DFT results

r2SCAN+rVV10 run on KOH·2H₂O (I4mm) finished: magnetic moment = 0.0 μB per atom
LAK run on Li₃AlP₂ (I4̄2d) finished: magnetic moment = 0.0 μB per atom
r²SCAN run on Be₃O(CN₂)₂ (P3̄m1) finished: magnetic moment = 0.0 μB per atom
r2SCAN+U run on BeMn(BO₃)₂ (R3̄) (remark: the magnetic order is undecided) finished: magnetic moment = 0.3 μB per atom
r²SCAN run on MgCrP (Pnma) finished: magnetic moment = 0.0 μB per atom
GGA-PBE run on BeGa₂Se₄ (I4̄) finished: magnetic moment = 0.0 μB per atom
r²SCAN run on NbRe₆B₃ (P6₃mc) finished: magnetic moment = 0.0 μB per atom
r²SCAN run on NaCaP (Pnma) finished: magnetic moment = 0.0 μB per atom
HSE run on CaAl2ThO6 (P21/m) finished: magnetic moment = 0.0 μB per atom
r²SCAN run on HfO₂ (P2₁2₁2) finished: magnetic moment = 0.0 μB per atom
GGA-PBE run on Na₂CuP (Cmcm) finished: magnetic moment = 0.0 μB per atom
r2SCAN+U run on CrV₂O₆ (P4₂nm) finished: magnetic moment = 0.4 μB per atom
r²SCAN run on LiCuVO4 (Imma) finished: magnetic moment = 0.0 μB per atom; vs measured: saturation moment per atom = 0.1643 μB (single crystal, in a saturating field, along c, 1.3 K, pulsed-field magnetisation)
r²SCAN run on Ag(AsF6)F (Imma) finished: magnetic moment = 0.0 μB per atom
GGA-PBEsol run on KBaPtSb (Ama2) finished: magnetic moment = 0.0 μB per atom
HSEsol run on Cs₂AgCuBr₆ (I4/mmm) finished: magnetic moment = 0.0 μB per atom